{"compound": "Ag3 F1 O4 S1", "space_group": "P-43m, No. 215", "method": "HISS", "K_0 [GPa]": 64}
{"compound": "RbSnP", "space_group": "R3m", "method": "MACE-MPA-0 (machine-learned potential)", "minimum optical phonon frequency ω_min at the Γ point (imaginary modes negative) [cm⁻¹]": 64.62}
{"compound": "full-Heusler TaFe2Al", "space_group": "Fm-3m, No. 225", "method": "PET-OMat-S (machine-learned potential)", "average κ_L at 300 K [W m⁻¹ K⁻¹]": 29.24, "isotropic average of the lattice thermal conductivity tensor at 300 K in the absence of isotopic disorder [W m⁻¹ K⁻¹]": 29.60}
{"compound": "Fe1 Ga2 Se4", "space_group": "P-42m, No. 111", "method": "HSE", "remark": "not the ground state", "largest on-site spin moment [Bohr magnetons]": 3.582}
{"compound": "Cu2 S1 Sc2 Te3", "space_group": "C2, No. 5", "method": "GGA-PBEsol", "remark": "without LO-TO splitting", "ω_max(Γ) [cm⁻¹]": 380}
{"compound": "Hf1 Mn1 Pd1 Rh1", "space_group": "F-43m, No. 216", "method": "GGA-PBEsol", "total magnetic moment per atom [Bohr magnetons per atom]": 1.1}
{"compound": "Ag2 Cu2 La1 Lu1 Zn6", "space_group": "Imm2, No. 44", "system": "+0.8% biaxial strain in the (010) plane", "method": "SevenNet-l3i5 (machine-learned potential)", "mean atomic volume [Å³/atom]": 18}
{"compound": "Ca2Si", "space_group": "Fm-3m", "method": "vdW-DF3-opt1", "ΔE_f [eV atom⁻¹]": -0.5, "lab value": "Ca2Si (Pnma): formation enthalpy = -168 kJ/mol (powder, 298 K, Knudsen effusion mass spectrometry and microbalance)"}
{"compound": "As1 In3 P3 Sb1", "space_group": "Amm2, No. 38", "method": "HSE", "remark": "without LO-TO splitting", "ω_max(Γ) [cm⁻¹]": 358}
{"compound": "Cl1 Hg1 Tl1", "space_group": "P4/nmm, No. 129", "method": "GGA-PBEsol", "mean atomic volume [Å³/atom]": 28}
{"compound": "CaNiF6", "space_group": "R-3", "system": "+4.5% uniaxial strain along [1-100]", "method": "LDA", "mean atomic volume [Å³/atom]": 11}
{"compound": "Ba1 La1 P2 Pd2", "space_group": "P-3m1, No. 164", "system": "at 1.5 GPa", "method": "HSE", "remark": "without LO-TO splitting", "ω_max(Γ) [cm⁻¹]": 273}